Fr$_2$PdPtH$_4$ (space group #38) / DFT-PBEsol / longitudinal speed of sound in a polycrystal 2.064 km/s / transverse speed of sound in a polycrystal 1.000 km/s / elastic Debye temperature 119.0 K
YScAl4 (space group F-43m) / PET-OMat-S (machine-learned potential) / longitudinal speed of sound in a polycrystal 6.856 km/s / transverse speed of sound in a polycrystal 4.240 km/s / elastic Debye temperature 519.0 K
InAl$_3$P$_3$Sb (space group #25) / SG4 / longitudinal speed of sound in a polycrystal 5.753 km/s / transverse speed of sound in a polycrystal 3.116 km/s / elastic Debye temperature 361.8 K
InGa3AlAs2Sb3 (space group Cm) / DFT-PBEsol / longitudinal speed of sound in a polycrystal 4.263 km/s / transverse speed of sound in a polycrystal 2.420 km/s / elastic Debye temperature 266.5 K
Nb$_6$PdRh (space group #200) / DFT-PBEsol / longitudinal speed of sound in a polycrystal 5.817 km/s / transverse speed of sound in a polycrystal 2.946 km/s / elastic Debye temperature 384.4 K
half-Heusler TiPtGe / DFT (r2SCAN) / longitudinal speed of sound in a polycrystal 5.092 km/s / transverse speed of sound in a polycrystal 2.605 km/s / elastic Debye temperature 334.3 K
NiGaP (space group F-43m) / MACE-MPA-0 (machine-learned potential) / longitudinal speed of sound in a polycrystal 4.578 km/s / transverse speed of sound in a polycrystal 1.918 km/s / elastic Debye temperature 266.0 K
Sc$_2$Mn$_2$CoNi$_3$ (space group #69) / DFT-PBEsol (remark: doubtful: it relaxed to a cell whose proportions differ from the given one's by over 8%) / longitudinal speed of sound in a polycrystal 5.617 km/s / transverse speed of sound in a polycrystal 2.829 km/s / elastic Debye temperature 400.7 K
palladium ditelluride (space group #205) / PET-OMAD-S (machine-learned potential) / longitudinal speed of sound in a polycrystal 3.582 km/s / transverse speed of sound in a polycrystal 1.550 km/s / elastic Debye temperature 181.2 K [measured: PdTe2 (layered transition metal dichalcogenide, P-3m1): Debye temperature = 212 K (single crystal, calorimetric, relaxation calorimetry)]
CaYIr$_4$ (space group #216) / PET-MAD-S 1.6 (machine-learned potential) / longitudinal speed of sound in a polycrystal 4.424 km/s / transverse speed of sound in a polycrystal 2.237 km/s / elastic Debye temperature 286.0 K
In$_3$AlGaSb$_5$ (space group #8) / PET-MAD-S 1.6+D3(BJ) (machine-learned potential) / longitudinal speed of sound in a polycrystal 3.764 km/s / transverse speed of sound in a polycrystal 2.056 km/s / elastic Debye temperature 215.1 K
LaYP$_2$ (space group #123) / DFT (r2SCAN) / longitudinal speed of sound in a polycrystal 5.710 km/s / transverse speed of sound in a polycrystal 3.393 km/s / elastic Debye temperature 380.0 K
FeIrNi (space group #107) / DFT-PBEsol / longitudinal speed of sound in a polycrystal 5.441 km/s / transverse speed of sound in a polycrystal 3.007 km/s / elastic Debye temperature 436.4 K
HfFeIrIn (space group #216) / PET-OMat-S (machine-learned potential) / longitudinal speed of sound in a polycrystal 4.453 km/s / transverse speed of sound in a polycrystal 2.396 km/s / elastic Debye temperature 314.1 K
Ni$_7$Au (space group #225) / MACE-MPA-0 (machine-learned potential) / longitudinal speed of sound in a polycrystal 5.335 km/s / transverse speed of sound in a polycrystal 2.812 km/s / elastic Debye temperature 410.9 K
CaAgBi (space group #216) / vdW-DF-cx / longitudinal speed of sound in a polycrystal 3.454 km/s / transverse speed of sound in a polycrystal 1.816 km/s / elastic Debye temperature 201.5 K [measured: CaAgBi (P63mc): Debye temperature = 185 K (single crystal, calorimetric, low-temperature Cp/T fit with T^3 and T^5 terms)]
Pd$_9$AlSn$_2$ (space group #164) / DFT-PBEsol / longitudinal speed of sound in a polycrystal 4.855 km/s / transverse speed of sound in a polycrystal 2.297 km/s / elastic Debye temperature 310.4 K
Ni$_4$Ga$_4$SiGe (space group #12) / DFT-PBEsol / longitudinal speed of sound in a polycrystal 5.553 km/s / transverse speed of sound in a polycrystal 3.040 km/s / elastic Debye temperature 426.1 K
SrZnCdF$_6$ (space group #149) / SOGGA / longitudinal speed of sound in a polycrystal 4.593 km/s / transverse speed of sound in a polycrystal 2.186 km/s / elastic Debye temperature 294.7 K
Sr$_6$SiO$_8$ (space group #225) / rigid-ion Morse (force field) / longitudinal speed of sound in a polycrystal 5.619 km/s / transverse speed of sound in a polycrystal 3.233 km/s / elastic Debye temperature 417.8 K
ScPdP (space group #216) / PET-OMat-S (machine-learned potential) / longitudinal speed of sound in a polycrystal 5.459 km/s / transverse speed of sound in a polycrystal 2.808 km/s / elastic Debye temperature 357.0 K
InAl$_3$P$_2$SbAs (space group #8) / PET-OMAD-S (machine-learned potential) / longitudinal speed of sound in a polycrystal 5.274 km/s / transverse speed of sound in a polycrystal 2.874 km/s / elastic Debye temperature 330.0 K
Sn7PbO12 (space group P1) / DFT-PBEsol / longitudinal speed of sound in a polycrystal 4.617 km/s / transverse speed of sound in a polycrystal 2.505 km/s / elastic Debye temperature 343.3 K
YCuAl (space group C2/m) / DFT-PBEsol / longitudinal speed of sound in a polycrystal 5.244 km/s / transverse speed of sound in a polycrystal 2.869 km/s / elastic Debye temperature 358.3 K